DFT results

Task: estimate the DFT (LDA) result for the (110) surface of elpasolite Cs2KScCl6 (Fm-3m) (15.7 Å film) (remark: doubtful: it includes the strain energy of another functional's geometry).
Answer: surface energy γ 0.22 J/m2

Task: estimate the PET-OMAD-S (machine-learned potential) result for the point defect Al_Ge (site 1 of 2) in 4H-Ge (1/32 substitution).
Answer: substitutional energy 0.23 eV

In the lab, CdTe (F-43m) shows an electron affinity of 4.28 eV (p-type).
Q: What does HSE06@PBE give for a (112̄0)-oriented surface of hexagonal CdTe (9.2 Å thin film)?
A: The conduction band minimum below the vacuum level is 3.47 eV.

Q: What does r2SCAN+D3(BJ) give for the point defect V_In⁰ (site 2 of 3) in ordered In₀.₇₅Ga₀.₂₅Se (#156) (simulation box of 32 atoms) (remark: doubtful: the moment doesn't fit the electron count, so bands are partly filled on this k-mesh)?
A: The total spin magnetic moment of the cell is 0.777 μB and the highest spin magnetic moment among all atomic sites is 0.154 μB.

As measured, WSSe (alloy, P63/mmc) has an optical gap of 1.77 eV (1 layer, micro-photoluminescence peak).
Q: What does revPBE give for a two-dimensional crystal of WSSe (#160) (1-layer-thick film)?
A: The computed lowest direct band-gap energy E_dir is 1.829 eV.

Q: What does DFT (PBEsol) give for gray tin (Sn) (remark: doubtful)?
A: The DOS within ~0.2 eV of E_F is 0.069 states/eV per atom.

Q: What does PBE+rVV10L give for In₂PBr (#31) (remark: doubtful: the gap is so narrow that the bands may be inverted)?
A: The electron effective mass is 0.29 m_e.

Task: estimate the PBE0@PBE result for Ga2AlNP2 (Cm).
Answer: computed electronic band gap 1.78 eV

Task: estimate the DFT (r2SCAN) result for Ta substituting for W (site 3 of 3) in W2S3Se (P-6m2) (25% Ta) (remark: doubtful: the moment doesn't fit the electron count, so bands are partly filled on this k-mesh).
Answer: computed energy gap between occupied and unoccupied states 0.000 eV

In experiments on GaN (P63mc), the ionisation energy is 7.5 eV (p-type; sum of electron affinity and band gap).
Q: What does optB86b-vdW give for the (110) surface of zinc-blende GaN (F-43m) (6.4 Å film)?
A: The VBM depth below vacuum is 6.00 eV.

As measured, the (10-10) surface of SiO2 (P3221) has a surface energy of 1.03 J/m² (quartz, single crystal, (10-10) face, fracture surface energy, may include dissipation, double cantilever beam cleavage).
Task: estimate the BKS (force field) result for a (101̄0)-oriented surface of low quartz (SiO₂) (11.4 Å thin film) (remark: doubtful: the cell's symmetry or starting geometry may have kept it from a lower structure).
Answer: surface energy γ 3.18 J/m2

Task: estimate the PBE+D3(BJ) result for NbW₃S₇Se (#156).
Answer: DOS within ~0.4 eV of E_F 0.190 states/eV per atom

Task: estimate the vdW-DF-cx result for CuInO₂ (#160).
Answer: DOS within ~0.2 eV of E_F 0.370 states/eV per atom and mean Fermi speed 1.824 10⁵ m/s

Q: What does DFT (r2SCAN) give for the (100) surface of HfZr5N6 (C2/m) (20.7 Å film)?
A: The work function is 2.03 eV.

Q: What does r2SCAN+rVV10 give for the (11-20) surface of TiWC2 (R-3m) (6.0 Å film)?
A: The DOS within ~0.2 eV of E_F is 0.393 states/eV per atom.

Task: estimate the TPSS result for NbMoC₂ (#164).
Answer: DOS within ~0.4 eV of E_F 0.614 states/eV per atom